Au2CdSiTe4 (I-42m) | DFT-r2SCAN | Hill-averaged shear modulus G_H: 16.14 GPa | Young's modulus (Voigt–Reuss–Hill average): 43.93 GPa | elastic constant C11: 67.26 GPa | elastic constant C12: 46.11 GPa | elastic constant C13: 45.65 GPa | elastic constant C33: 63.06 GPa
C₂H₆Hg (#14) | r2SCAN+D3(BJ) (remark: doubtful) | electron effective mass: 1.18 m0
Co₂TiCu₂ (#166) | EAM (force field) | Hill-averaged shear modulus G_H: 38.23 GPa | Young's modulus (Voigt–Reuss–Hill average): 104.4 GPa | elastic constant C11: 185.9 GPa | elastic constant C12: 92.96 GPa | elastic constant C13: 90.25 GPa | elastic constant C33: 250.2 GPa
MgMnCu₄Zn₂ (#123) | SCAN | net magnetic moment μ: 0.00 μB/atom
Co₂NiAl (#225), uniaxial [111] strain of +1.6% | MEAM (force field) | strain-induced change in total energy: 3.107 meV per atom | σ_uniaxial (tensile > 0): 5.358 GPa
NaSnF₂I (#11) | PET-MAD-S 1.6 (machine-learned potential) | lowest ω_opt(Γ) (< 0 if imaginary): 25.54 1/cm
C₁₀H₂Cl₂O₂S₂ (#14) | r2SCAN+D3(BJ) | lattice parameter a: 3.781 Å | cell parameter along the b axis: 19.77 Å | lattice parameter c: 13.43 Å | mass per unit volume: 1.917 g/cc | mean NN distance: 1.351 Å | lattice parameter β (conventional cell): 93.64 degrees [experimental value: a = 3.851, b = 19.822, c = 13.742 Å (single crystal, 100 K, single-crystal X-ray diffraction, on the paper's own axes)]
Ni₉In₂GaN₃ (#164) | DFT-PBEsol | reflectance at 589 nm: 39.68 % | refractive index at a wavelength of 589 nm: 3.330 | imaginary part of the refractive index at 589 nm: 1.826 | refractive index at a wavelength of 193 nm: 1.299 | imaginary part of the refractive index at 193 nm: 1.727